First-principles data

delta-Er2S3 by PBE0 → unit-cell edge length a 10.077 Å, unit-cell parameter b 3.980 Å, length of lattice vector c 17.465 Å, ∠(a, c) 98.65 deg
Cs2AgF4 (Cmce, orthorhombic) by hybrid DFT (HSE06) → unit-cell edge length a 14.256 Å, unit-cell parameter b 6.598 Å, length of lattice vector c 6.598 Å
Ba2YGaTe5 (Cmc21, orthorhombic) by hybrid DFT (HSE06) → unit-cell edge length a 4.475 Å, unit-cell parameter b 20.453 Å, length of lattice vector c 14.206 Å [measured: a = 4.441, b = 20.035, c = 14.053 Å (153 K, diffraction, on the paper's own axes)]
orthorhombic CaZrO3 (Pnma, orthorhombic) by vdW-DF3-opt2 → unit-cell edge length a 5.769 Å, unit-cell parameter b 8.002 Å, length of lattice vector c 5.567 Å [measured: a = 5.759, b = 8.007, c = 5.583 Å (diffraction, on the paper's own axes)]
cubic CsPbCl3 by revPBE+D3 → unit-cell edge length a 5.705 Å [measured: a = 5.599 Å (cubic perovskite, above 47 C)]
monoclinic W18O49 by DFT (PBE) → unit-cell edge length a 14.177 Å, unit-cell parameter b 3.813 Å, length of lattice vector c 17.864 Å, ∠(a, c) 110.63 deg [measured: a = 18.334, b = 3.786, c = 14.044 Å (diffraction structure determination, on the paper's own axes)]
La2MgTiO6 (P21/c, monoclinic) by vdW-DF3-opt2 → unit-cell edge length a 5.551 Å, unit-cell parameter b 5.590 Å, length of lattice vector c 9.608 Å, ∠(a, c) 125.20 deg [measured: a = 5.564 Å (powder XRD, on the paper's own axes)]
kagome-staircase Ni3V2O8 by vdW-DF2 → unit-cell edge length a 6.071 Å, unit-cell parameter b 11.685 Å, length of lattice vector c 8.406 Å [measured: a = 5.927, b = 11.377, c = 8.233 Å (orthorhombic Kagome-staircase, 300 K, Cmca setting, powder XRD, on the paper's own axes)]